Computed values

r²SCAN+rVV10 run on Cs₉Ag₃As₂I₆ (R3̄m, #166) finished: calculated energy gap = 1.94 eV
DFT-r2SCAN run on Al₃Mo₇N₁₂ (P312, #149) finished: largest local moment = 1.40 μ_B, magnetisation μ_0M = 0.00 T, lowest energy among non-FM spin configurations, referenced to FM = -44 meV per magnetic atom
r²SCAN+rVV10 run on gallium monoselenide (P3̄m1, #164) finished: atomic volume = 24.6 Å3/atom [experiment: GaSe (P63/mmc): volume 24.24 Å³/atom (diffraction)]
HSEsol run on Mg₁₁GeTe₈Se₄ (P1, #1) finished: net magnetic moment μ = 0.00 μB per atom
DFT-r2SCAN run on CuAgAl (P4/nmm, #129), (210) slab finished: γ_surf = 1.22 J/m2
DFT-PBEsol run on CeSnGe (Cmcm, #63) finished: modulus of rigidity = 43 GPa, elastic modulus (E) = 108 GPa
a learned potential (on structures that it relaxed and DFT didn't) run on Na₂Li₂ZnTeO₆ (Fddd, #70), ion: O, by: vacancy, directions: 1 finished: MLIP migration energy for vacancy-mediated O diffusion along the most favorable pathway = 2.55 eV
DFT-r2SCAN run on Zr₂Ni₂Cu₅ (C2/m, #12) finished: net magnetic moment μ = 0.00 μB per atom